Computed values

Compound, Space group, System, Method, Remark, Result, experiment
ordered PdSe₁.₅S₀.₅, #4, -1.5% biaxial strain in the (001) plane, rev-vdW-DF2, -, longest distance from Se to its first shell of neighbours 2.475 Å; strain normal to the (001) plane 4.181 %, -
BaFCl, P4/nmm, -, PBEsol+D3, -, mean electron mass 0.58 electron masses, -
CuLi₂RbS₂, #187, -, PBEsol, -, density 3.226 g/cm³; mean distance to the nearest neighbour 2.760 Å; lattice constant a 4.705 Å; lattice constant c 6.097 Å; mean distance from the Rb site to its 3 nearest neighbours 2.716 Å, -
STeW, #160, at 2 GPa, GW (G₀W₀@PBEsol), -, calculated smallest direct gap 1.706 eV, -
ordered Sn₀.₅Ge₀.₂₅Si₀.₂₅, #8, +1.6% uniaxial strain along [100], PET-OMat-S (machine-learned potential), -, volume 29.1 Å³ per atom, -
PdPtSe2, R3m, -, PET-OMAD-S (machine-learned potential), doubtful: it includes the strain energy of another functional's geometry, energy of formation -0.24 eV per atom, -
MgSiN2, Ima2, -, PET-OMat-S (machine-learned potential), -, energy of formation -0.90 eV per atom, -
Hf₃N₈Sn₃, #166, -, PET-OMAD-S (machine-learned potential), -, elastic constant C44 62.32 GPa; Poisson's ratio (Hill average) 0.307; longitudinal speed of sound in a polycrystal 5.809 km/s; transverse speed of sound in a polycrystal 3.067 km/s; elastic Debye temperature 432.4 K, -
MgCdGe2O4, Pm, -, PBE, -, calculated band gap 1.15 eV, -
BCCo₂Fe₂, #6, +1.5% uniaxial strain along [100], PBEsol, -, calculated band gap 0.00 eV, -
ordered ScTa₀.₅Nb₀.₅N₂, #187, P-6m2 order with 40% unlike pairs, PET-OMAD-S (machine-learned potential), -, volume 10.6 Å³ per atom, -
ordered Mg₀.₅Zn₀.₅O, #166, -, MACE-MPA-0 (machine-learned potential), -, energy relative to the P4mm structure 0.79 meV/atom, -
O₅SbTa, #10, +2.4% biaxial strain in the (001) plane, PBEsol, -, "hole mass (harmonic mean over directions) 1.678 m_e; mean in-plane stress, positive in tension 10.63 GPa", -
rutile F₂Ni, -, -, PBEsol, -, volume 10.9 Å³ per atom, volume = 11.11 Å³/atom (diffraction)
Zr3Co6Ga2, Im-3m, -, PBE, -, lattice constant a 8.562 Å, -
La₂O₆SrZr, #14, -, PBE, -, calculated smallest direct gap 2.770 eV, -
La2ScGaO6, P-6m2, -, r²SCAN, -, calculated smallest direct gap 3.619 eV, -
Li2TaOsO6, R3, -, PBEsol, -, net moment 0.25 μB per atom, -
N₂ScY, #12, -, LDA, -, calculated band gap 0.00 eV, -
PtSi₂Zn, #164, -, LDA, -, energy of formation -0.24 eV per atom, -
AlCr₂NbTe₆, #146, -, PBEsol, -, lattice constant a 6.946 Å; lattice constant c 17.02 Å; density 6.930 g/cm³; mean distance to the nearest neighbour 2.685 Å, -
Cl₃CsTl, #225, +2% uniaxial strain along [111], PET-OMAD-S (machine-learned potential), -, volume 33.7 Å³ per atom, -
AlB4P5, Cm, -, PBE+D3(BJ), doubtful, hole mass (harmonic mean over directions) 0.349 m_e, -
HfMoN₂, #187, at 6 GPa, MACE-MPA-0 (machine-learned potential), -, volume 10.8 Å³ per atom, -